With LAK, we obtain for PdFe [P-6m2] a theoretical band gap of 0.00 eV.
With PBE+D3, we obtain for 4H-SiC [P6₃mc] (uniaxially strained by +0.8% along [11̄00]) an atomic volume of 10.4 Å3/atom. Experimentally, unstrained SiC (R3m) has a volume of 10.35 Å³/atom (diffraction).
Calculations on PtNiGeSi [Pm] ((100)-plane biaxial strain: +3%) with PET-OMat-S (machine-learned potential) yield a total energy per atom referenced to zero strain of 11.84 meV/atom and an average in-plane stress (tensile positive) of 4.186 GPa.
With GFN1-xTB (tight binding), we obtain for NbTi₂MoS₈ [P6̄m2] (uniaxially strained by +0.8% along [112̄0]) a mean density of states in a window of roughly ±0.4 eV centred on EF of 0.622 states/eV per atom, a total energy per atom referenced to zero strain of 0.431 meV/atom and a σ (uniaxial, tension positive) of 0.867 GPa.